Calculated properties

rhombohedral potassium niobium oxide by WC => ΔE_f -2.6 eV/atom [experiment: KNbO3 (orthorhombic perovskite, Amm2): formation enthalpy = -1336 kJ/mol, or -2.769 eV/atom (powder, 298 K, oxide melt solution calorimetry with thermochemical cycle)]
orthorhombic B5N3P2 in Imm2 by r2SCAN meta-GGA => ΔE_f -0.6 eV/atom
half-Heusler ZrRuTe, +0.8% uniaxial deformation along [111] by DFT (PBEsol) => E_strained − E_unstrained 0.680 meV atom⁻¹, uniaxial normal stress (compression negative) 1.343 GPa
OsSi2 in Fm-3m by AM05 => ΔE_f -0.2 eV/atom [experiment: OsSi2 (Cmce): formation enthalpy = -24.6 kcal/mol (298 K)]
hexagonal ordered Hg0.5Cd0.5S0.5Se0.5 in P63mc by r2SCAN meta-GGA (remark: without LO-TO splitting) => top zone-centre optical mode 277 cm⁻¹
tetragonal K4GaBr5 in I4 by DFT (PBEsol) => elastic-constant Debye temperature T_D 163.4 K
orthorhombic ordered NaBeAs0.5P0.5 in Imma by r2SCAN meta-GGA => average high-frequency dielectric constant 6.986, orientationally averaged refractive index in the long-wavelength limit 2.643
elemental silicon-III, ε = +3% along [001], all other strain components zero by GFN1-xTB (tight binding) => lowest ω_opt(Γ) (< 0 if imaginary) 141.1 cm⁻¹
Mg3PtAl3Si2 in P-62m by TM => ΔE_f -0.4 eV/atom
FeSi-type ruthenium monosilicide, +1.5% biaxial strain parallel to (001) by HSE06 hybrid DFT => calculated energy gap 0.7 eV [experiment: unstrained RuSi (P213): band gap = 0.26 eV (electrical transport)]
cubic MnFe2Si in Fm-3m by SevenNet-l3i5 (machine-learned potential) => volume 11 Å³ per atom [experiment: volume = 10.92 Å³/atom (diffraction)]
hexagonal cupric sulfide (CuS) in P63mc, -1.2% biaxial strain parallel to (0001) by HSE06 hybrid DFT => volume 17 Å³ per atom [experiment: unstrained CuS (P63/mmc): volume = 16.97 Å³/atom (diffraction)]
chalcopyrite zinc silicon diarsenide, pressurized to 1 GPa by DD-RSH-CAM => calculated energy gap 1.8 eV [experiment: ZnSiAs2 (I-42d) at ambient pressure: band gap = 1.7 eV]
tetragonal SrMg2P2 in I4/mmm by MACE-MPA-0 (machine-learned potential) (remark: without LO-TO splitting) => top zone-centre optical mode 316 cm⁻¹
orthorhombic Sc4Ga3N7 in Immm by r2SCAN meta-GGA => volume 11 Å³ per atom
6H-Ba4Ta2O9 in P63/m by r2SCAN+D3(BJ)-ATM => static ε_r 17
trigonal TaV2N3 in P31m by DFT (PBEsol) => DOS within ~0.4 eV of E_F 0.522 states/eV per atom, arithmetic mean of the Voigt and Reuss shear moduli 60.15 GPa, polycrystalline Young's modulus (Hill) 167.1 GPa, C11 311.3 GPa, C12 177.7 GPa, C13 207.7 GPa
tetragonal IrPt4 in I4/m, +2% uniaxial deformation along [110] by DFT (PBEsol) => volume 15 Å³ per atom
D019 MoIr3, +2.4% biaxial strain parallel to (11-20), zero out-of-plane strain by PET-MAD-S 1.6 (machine-learned potential) => E_strained − E_unstrained 33.17 meV atom⁻¹, avg. in-plane stress (+ = tension) 14.52 GPa
trigonal NaLiZnTe2 in P3m1 by r2SCAN meta-GGA => electron band mass 0.15 m₀
HfPtCu4 in F-43m by DFT (PBEsol) (remark: doubtful: two programs disagree under PBEsol) => unscreened plasma energy averaged over polarisation directions 2.799 eV, ρ_0λ averaged over transport directions 27.51 10⁻¹⁶ Ω m²
rhombohedral BaSrLaRuO6 in R3 by HSE06 hybrid DFT (remark: not the ground state) => lattice parameter a 6.042 Å, c-axis lattice parameter 14.34 Å, density 6.164 g/cc, mean distance to the closest neighbouring atom 2.125 Å, minimum first-shell coordination distance d_min of Ru 1.949 Å, maximum distance from Ru to its first-shell neighbors 1.951 Å
B2Cl3I3 in P-6 by rVV10 => arithmetic mean of the Voigt and Reuss shear moduli 3.61 GPa, polycrystalline Young's modulus (Hill) 9.44 GPa, C11 16.28 GPa, C12 2.41 GPa, C13 6.30 GPa
trigonal Sn3Ge4C in P3m1, -1% uniaxial deformation along [0001] by PET-OMAD-S (machine-learned potential) => lowest ω_opt(Γ) (< 0 if imaginary) 26.66 cm⁻¹